Simulation summary

At the GGA-PBEsol level, AlIn5N6 (No. 8) shows a mean atomic volume of 14.6 Å³ per atom.

At the LDA level, GaSb ((001) plane strained biaxially by -1%) shows a mean atomic volume of 27.8 Å³ per atom.

At the SevenNet-l3i5 (machine-learned potential) level, ZnCuSSe (No. 156) ((10-10) plane strained biaxially by -1%) shows a mean atomic volume of 20.2 Å³ per atom.

According to rigid-ion Morse (force field), SnGeSi2O8 (No. 5) ((010) plane strained biaxially by -1%) has a mean atomic volume of 19.1 Å³ per atom.

At the GGA-PBEsol level, Cu9In2Sn (P-3m1) shows a mean atomic volume of 13.7 Å³ per atom.

According to CHGNet 0.3.0 (machine-learned potential), tetragonal RuSrO3 (No. 140) (+2% uniaxial strain parallel to [110]) has a mean atomic volume of 12.7 Å³ per atom. As measured, unstrained RuSrO3 (Pnma) has a volume of 12.08 Å³/atom (diffraction).

At the r²SCAN level, NbNi9Al2 (P4/mmm) shows a mean atomic volume of 11.3 Å³ per atom.

At the r²SCAN+rVV10 level, PbSe (No. 63) shows a mean atomic volume of 28.4 Å³ per atom. In experiments on PbSe (Fm-3m), the volume is 28.71 Å³/atom (diffraction).

According to MACE-MPA-0 (machine-learned potential), GeSi7 (No. 6) has a mean atomic volume of 20.8 Å³ per atom.

According to GFN1-xTB (tight binding), Ga4AlP5 (R3m) has a mean atomic volume of 22.3 Å³ per atom.

At the SevenNet-l3i5 (machine-learned potential) level, AlTiY2O6 (No. 123) shows a mean atomic volume of 11.0 Å³ per atom.

According to PET-OMat-S (machine-learned potential), HfTiSr2O6 (No. 123) has a mean atomic volume of 13.3 Å³ per atom.